Calculated properties

According to DFT (PBEsol), a neutral interstitial hydrogen atom (H_{i}) in orthorhombic TiGeSi [Fdd2, no. 43] (periodic cell with 36 atoms) has a largest host-atom relaxation distance of 0.161 angstrom.

According to WC, Pd [Fm-3m] has an atomic volume of 14.7 Å³/atom. Experiment gives it a volume of 14.71 Å³/atom (diffraction).

At the RPBE level, a neutral silicon vacancy (V_{Si}) in willemite-II Si3N4 (periodic cell with 28 atoms) shows a net magnetic moment of the simulation cell (spin only) of 4 μB and a maximum spin magnetic moment on a single atom of 0.245 μB.

At the MACE-MPA-0 (machine-learned potential) level, orthorhombic SrTe2O6 [Cmcm, no. 63] shows an E_f of -1.68 eV per atom.

According to DFT (LDA), a neutral C vacancy (site 4 of 5) in Sn2Si4C5Ge [Cm] (36-atom cell) has a density of states within about 0.4 eV of the Fermi energy of 0.041 states/eV per atom.

At the DFT (PBEsol) level, tetragonal YB2C2 [P4/mbm, no. 127] shows an E_f of -0.50 eV per atom.

At the DFT (PBE) level, a neutral Mg vacancy (site 2 of 4) in Mg7La [P4/mmm] (under +2% of biaxial strain in the (001) plane, 64-atom cell) shows a density of states within about 0.4 eV of the Fermi energy of 0.564 states/eV per atom.

At the HSE06@PBE level, a free-standing 2D crystal of trigonal HfSSe [P3m1, no. 156] (3L) shows an electron affinity of 4.73 eV.

At the HSE06@PBE level, the (001) surface of cubic Na3SbS4 (14.2 Å thick layer) shows an electron affinity of 3.78 eV.

According to DFT (PBE), cubic VPt3 [Pm-3m, no. 221] has a net magnetic moment μ of 0.31 μB per atom. Measurements on it find a saturation moment per atom of 0.0253 μB (Cu3Au type, atomically ordered).

At the DFT (r2SCAN) level, a neutral native nitrogen interstitial (N_{i}) in monoclinic GeSiN2O [Cc, no. 9] (30-atom supercell, elemental reference states) (remark: doubtful: it includes the strain energy of another functional's geometry) shows a defect formation enthalpy ΔH_f of 3.77 eV.

At the DFT (PBE) level, a free-standing 2D crystal of Sc4SeTe2S3 shows a mixing enthalpy ΔH_mix with respect to Sc4SeTe5 and Sc4SeS5 in the same 2D structure of 37.14 meV atom⁻¹.